r2SCAN meta-GGA predicts that Li₂Ba₄SrGa₂P₄H₂S₂(0 0 1) (Imm2, no. 44) has a specific surface energy of 0.6 J/m². r2SCAN+rVV10 predicts that GaGe₄As (P3m1, no. 156) has a bulk modulus B of 73 GPa. r2SCAN meta-GGA gives Zn2GaTaN4 (I-4) a magnetic moment of 0.0 μ_B/atom. r2SCAN meta-GGA predicts that Al2Re2O9 (Cmc21) has a magnetic moment of 0.0 μ_B/atom. r2SCAN+rVV10 predicts that RbCuAl₂Te₄ (Ama2, no. 40) has a magnetic moment of 0.0 μ_B/atom. HSE06 hybrid DFT predicts that BaZrN₂ (P4/nmm, no. 129) has a calculated energy gap of 2.1 eV. When it is measured, the band gap is 1.97 eV (polycrystal, optical absorption edge). r2SCAN+rVV10 gives TeS₂O₈ (C2, no. 5) a bulk modulus B of 27 GPa. r2SCAN meta-GGA gives Ca₃Sc₄O₈(1 0 0) (P4₃32, no. 212) a work function of 2.8 eV. r2SCAN meta-GGA gives ScAl₁₃N₁₄ (P3, no. 143) a magnetic moment of 0.0 μ_B/atom. r2SCAN meta-GGA gives Li₃Be₃As₂P (Cmme, no. 67) a formation energy per atom of -0.6 eV/atom. r2SCAN meta-GGA gives the (105) surface of CsZn2Bi2 (I4/mmm) a specific surface energy of 0.3 J/m². Boltzmann transport with scattering in proportion to the density of states (r2SCAN's bands fitted to HSE06's, with spin-orbit coupling) predicts that CsTlCl₂ (Fm3̄m, no. 225) (temperature: 600, bands: hse06, doping: 21) has a S (n-type, 10²¹ cm⁻³, 600 K, 1/τ ∝ DOS) of -51 μV/K and a Seebeck coefficient α with DOS-proportional scattering at a p-type doping level of 10²¹ cm⁻³ and 600 K of 183 μV/K. r2SCAN+rVV10 predicts that Cd₂SbAs (P2₁2₁2₁, no. 19) has a calculated energy gap of 0.2 eV. Eliashberg theory (on r2SCAN's linear response, with PBEsol's spin-orbit correction) predicts that Hf₅Zr₃Ti (P6̄2m, no. 189) (spin-orbit: if heavy) has an isotropic Eliashberg Tc (r2SCAN, SOC-corrected where applicable) of 0.5 K, an anisotropic Eliashberg Tc with the r2SCAN functional (incl. SOC correction, if any) of 0.6 K, an electron-phonon coupling strength from r²SCAN with any correction for spin-orbit interaction of 0.45, a r2SCAN logarithmically averaged phonon energy ħω_log, with the spin-orbit coupling correction if any of 13.8 meV, a Sommerfeld coefficient γ (r2SCAN, SOC-corrected where applicable) of 22.89 mJ/(mol K²) and a clean-limit λL (r2SCAN, SOC-corrected where applicable) of 76 nm. r2SCAN meta-GGA gives Nb2BAs (P63/mmc) a formation energy per atom of -0.8 eV/atom. r2SCAN meta-GGA predicts that ScAs(112̄0) (P6₃/mmc, no. 194) has a specific surface energy of 0.8 J/m². r2SCAN+rVV10 with independent particles and HSE06's gap, at long wavelengths gives PtSnSe (Pca2₁, no. 29) (gap: HSE06, wavelength: 589, thickness: 500) a static refractive index in the independent-particle approximation of 4.34 and an IPA birefringence Δn(0) in the static limit of 0.057. AMSET without the carriers' screening of phonons (r2SCAN's bands fitted to HSE06's, with spin-orbit coupling) predicts that Zn₁₃Sb₁₀ (C2, no. 5) (temperature: 600, bands: hse06, carriers: holes, doping: 19) has a relative contribution of polar optical phonons to hole scattering in the pure crystal at 600 K of 90 %, an intrinsic hole–polar-phonon scattering rate at 600 K of 46.0 per ps, an AMSET electrical conductivity at 600 K for a hole concentration of 10¹⁹ cm⁻³ of 108 S/cm and a Seebeck coefficient calculated with AMSET at 600 K and a hole concentration of 10¹⁹ cm⁻³ of 365 μV/K. r2SCAN meta-GGA predicts that NdOs₃IrSb₁₂ (R3̄, no. 148) (remark: 4f moments left out) has a magnetic moment of 0.0 μ_B/atom. r2SCAN+rVV10 predicts that NF₃ (P1̄, no. 2) has a bulk modulus B of 10 GPa. Meep, on r2SCAN predicts that Sc₄Hf₂Tc₃Al₃ (P3̄m1, no. 164) has a wire-grid polarizer extinction ratio at 365 nm of 41.7 dB and a wire grid polarizer transmission (365 nm) of 63 %. r2SCAN meta-GGA gives PdPtS₂ (Pmmm, no. 47) a bulk modulus B of 125 GPa. r2SCAN+D4 predicts that the (100) surface of ZrTe2S (P21/m) (remark: perhaps lowered by a distortion) has a specific surface energy of 0.2 J/m². r2SCAN+rVV10 gives Mg₂InSbTe₂ (R3m, no. 160) a magnetic moment of 0.0 μ_B/atom. r2SCAN meta-GGA predicts that the (110) surface of Tl2AgAuGe2Te6 (C2/c) has a specific surface energy of 0.1 J/m². r2SCAN+U predicts that LiLaCu₂O₄ (I4/mmm, no. 139) has a magnetic moment of 0.0 μ_B/atom. r2SCAN meta-GGA gives ThZrNi2InBi (Fdd2) a formation energy per atom of -0.5 eV/atom. r2SCAN meta-GGA gives alpha-Na₂Si₂O₅ a high-frequency dielectric constant ε∞ of 2.27, a minimum optical vibrational frequency of 32 1/cm, a wavenumber of the highest vibrational mode at the Brillouin zone center with TO–LO splitting of 1245 1/cm and a polar coupling factor 1/ε(∞) − 1/ε(0) of 0.233. r2SCAN meta-GGA gives CaSiTeO6 (P-6c2) a crystallographic density Dx of 4.52 g cm⁻³, an energy relative to the most stable decomposition products of 18 meV per atom and a cohesive energy of 5.19 eV/atom. r2SCANh gives PbZrO₃ (Pbam, no. 55) a magnetic moment of 0.0 μ_B/atom. r2SCAN+rVV10 predicts that In₁₁HfSn₄O₂₄ (C2, no. 5) (wavelength: 633, thickness: 10) has a smallest eigenvalue of the plasma frequency tensor of 0.81 eV, a ratio of the second-largest to the largest principal plasma energy of 0.54, a width of the transparency window above the lowest plasmon of 0.63 eV, a reflectivity at 633 nm of 15 %, a plasmonic figure of merit −ε′/ε″ at 633 nm of 0.00 and a L* value of 41. r2SCANh predicts that CsRb₂Hf₃Ge₃TaO₁₆ (Cmc2₁, no. 36) has a formation energy per atom of -2.8 eV/atom.